Calculated properties

Co7FeNi8 (space group Fmmm) by LDA → N(E) within ~0.4 eV of EF 1.231 states/eV per atom, spin polarization near EF -64.26 %, maximum local spin moment 2.645 μB
MgLi2 (space group Fd-3m), +2% biaxial strain in the (001) plane by SevenNet-0 (machine-learned potential) → elastic strain energy 1.740 meV atom⁻¹, direction-averaged in-plane stress σip (positive for tension) 0.657 GPa
Hf3W3Si2C4 (space group P3m1) by SevenNet-l3i5 (machine-learned potential) → volume 13.4 A^3/atom
CrTaO4 (space group Cmmm), -3% (001) biaxial strain by PBE → maximum local spin moment 2.770 μB, elastic strain energy 25.87 meV atom⁻¹, direction-averaged in-plane stress σip (positive for tension) -12.63 GPa
VHfTaC3 (space group P3m1) by PBEsol (remark: doubtful: it includes the strain energy of another functional's geometry) → E − E(P-3m1 order, 33% unlike pairs) -1.433 meV atom⁻¹
Ba2LaNbO6 (space group C2/m), -0.8% (010) biaxial strain by r2SCAN → elastic strain energy 1.544 meV atom⁻¹, direction-averaged in-plane stress σip (positive for tension) -1.923 GPa
Hf2Ti2VSi3 (space group Pm), +1.5% (010) biaxial strain by PBE → N(E) within ~0.2 eV of EF 0.683 states/eV per atom, spin polarization near EF 1.66 %, maximum local spin moment 0.473 μB, elastic strain energy 4.350 meV atom⁻¹, direction-averaged in-plane stress σip (positive for tension) 2.703 GPa
ordered Sn0.5Si0.5O2 (space group C2), +3% (100) biaxial strain by PBE → elastic strain energy 4.877 meV atom⁻¹, direction-averaged in-plane stress σip (positive for tension) 1.591 GPa
InAlO3 (space group Pm-3m) by PBE → formation energy from the elements -1.84 eV/atom
delafossite ScCuO2 (space group R-3m), shear strain of +0.75% between the [11-20] and [1-100] directions by PBE+U (remark: doubtful) → average electron effective mass 0.67 mₑ
Sr2ZrHfO6 (space group I4/m), +1.5% (110) biaxial strain by PET-OMat-S (machine-learned potential) → volume 14.4 A^3/atom
klockmannite CuSe (space group P63/mmc) by rVV10 → N(E) within ~0.4 eV of EF 0.338 states/eV per atom
Ba2InSbO6 (space group P4/mmm) by SevenNet-l3i5 (machine-learned potential) → formation energy from the elements -2.07 eV/atom
ZnTeO4 (space group P2/c) by CHGNet 0.3.0 (machine-learned potential) → volume 11.6 A^3/atom
PbSi7C4Ge4 (space group P3m1) by GFN1-xTB (tight binding) → volume 17.4 A^3/atom
B2NP (space group P3m1) by PBE0 → calculated energy band gap 1.73 eV
Cs5RbBr6 (space group P2/m) by WC (remark: without LO-TO splitting) → highest Γ-point phonon frequency 99 cm-1
Cd2HgTe3 (space group I-4m2) by r2SCAN → volume 35.4 A^3/atom
HfSn3O8 (space group P2/m), -1.2% (001) biaxial strain by PBE → hole effective mass mh* harmonically averaged over directions 1.827 mₑ, elastic strain energy 2.826 meV atom⁻¹, direction-averaged in-plane stress σip (positive for tension) -2.989 GPa
Ni2Ge (space group Pnma), -0.5% (100) biaxial strain by PBE → N(E) within ~0.4 eV of EF 0.483 states/eV per atom, elastic strain energy 0.360 meV atom⁻¹, direction-averaged in-plane stress σip (positive for tension) -0.998 GPa
LuFe6Ge3Si3 (space group P-6m2), nonmagnetic calculation by PBE (remark: doubtful: it includes the strain energy of another functional's geometry) → energy relative to the ferromagnetically initialized state 142.7 meV per Fe atom
Zn3CdS2SeTe (space group Cm), +1% (001) biaxial strain by r2SCAN → elastic strain energy 1.428 meV atom⁻¹, direction-averaged in-plane stress σip (positive for tension) 1.044 GPa
Na2MnN2 (space group P-3m1) by PBEsol → formation energy from the elements -0.09 eV/atom
NaCl-type MgTe, starting from the halite prototype by r2SCAN+D3(BJ)-ATM → volume 25.9 A^3/atom [experiment: MgTe (P63mc): volume = 33.00 Å³/atom (diffraction)]
Sr2BiTaO6 (space group Pmm2), at 6 GPa by PBEsol → volume 15.3 A^3/atom
ZrPt3Si3Ge (space group Pm), at 8 gigapascals by PBE → N(E) within ~0.2 eV of EF 0.399 states/eV per atom
perovskite-type RbNbO3 (space group Amm2) by PBE → average high-frequency dielectric constant 5.298, n_avg (long-wavelength limit, mean over directions) 2.302
LaAlO3 (space group P3m1) by PBEsol → formation energy from the elements -2.86 eV/atom [experiment: LaAlO3 (perovskite, R-3c): formation enthalpy = -1801.6 kJ/mol (298 K)]
PtSe2, two-dimensional crystal, biaxial strain ε∥ = -1.5% by PBEsol → lowest Γ-point phonon frequency excluding acoustic modes (imaginary reported as negative) 178.8 cm-1
MgTi2O4 spinel (space group Fd-3m), at 5 gigapascals by PBEsol → N(E) within ~0.4 eV of EF 0.548 states/eV per atom
InBNP (space group R3m) by PBEsol (remark: doubtful: it includes the strain energy of another functional's geometry) → formation energy from the elements -0.22 eV/atom
SrSnO3 (space group P4/mbm), -1.5% (001) biaxial strain by PBE → volume 13.5 A^3/atom [experiment: unstrained SrSnO3 (Pnma): volume = 13.13 Å³/atom (diffraction)]